Experimentally, RuB2 (Pmmn) has a volume of 8.97 Å³/atom (diffraction). RuB2 [Pmmn] was studied in LDA, where its V/N equals 9 Å3/atom.
hafnium niobium carbide (HfNb3C4) [Pm-3m, #221] was studied in PBEsol, where its V/N equals 11 Å3/atom.
Within r2SCAN, ScYO3 [R-3] is found to have a V/N of 13 Å3/atom.
Cu2InMnSe4 [I-42m] was studied in r2SCAN+rVV10, where its V/N equals 23 Å3/atom.
Experimentally, CuAlSe2 (I-42d) has a volume of 21.54 Å³/atom (diffraction). Within LDA, chalcopyrite CuAlSe2 is found to have a V/N of 21 Å3/atom.
potassium indium iodide (K3InI4) [I4/mmm, #139] (uniaxially strained by +2% along [100]) was studied in r2SCAN, where its V/N equals 45 Å3/atom.
Ti2W2C3 [C2/m] was studied in PBEsol, where its V/N equals 11 Å3/atom.
Ti3Zn2In intermetallic [Cmmm, #65] was studied in MACE-MPA-0 (machine-learned potential), where its V/N equals 17 Å3/atom.
Experiment gives GeSe (Pnma) a volume of 22.57 Å³/atom (diffraction). GeSe [I4/m] was studied in rVV10, where its V/N equals 29 Å3/atom.
Within r2SCAN+rVV10, indium selenide (InSe) [C2/m, #12] ((100) in-plane biaxial strain of +1.5%) (remark: doubtful: it relaxed to a cell whose proportions differ from the given one's by over 8%) is found to have a V/N of 27 Å3/atom.
beryllium zinc mercury sulfide (Be2ZnHgS4) [P-42m, #111] ((001) in-plane biaxial strain of -1%) was studied in PBEsol, where its V/N equals 18 Å3/atom.
Within HSE06, ordered ZnS0.2Te0.8 [I-4, #82] is found to have a V/N of 27 Å3/atom.
In experiments on unstrained KAsF6 (R-3), the volume is 14.17 Å³/atom (291 K, diffraction). KAsF6 [R-3] (-1.5% uniaxial strain along [0001]) was studied in PET-OMat-S (machine-learned potential), where its V/N equals 15 Å3/atom.
Within r2SCAN, Na2Ga2OSe3 [C2, #5] (uniaxially strained by +0.5% along [010]) is found to have a V/N of 22 Å3/atom.
In experiments on ScLaO3 (Pnma), the volume is 13.31 Å³/atom (diffraction). Within r2SCAN, ScLaO3 [C2/c] is found to have a V/N of 13 Å3/atom.
Within PET-MAD-S 1.6 (machine-learned potential), Rh2ZnAl intermetallic [P4/mmm, #123] is found to have a V/N of 13 Å3/atom.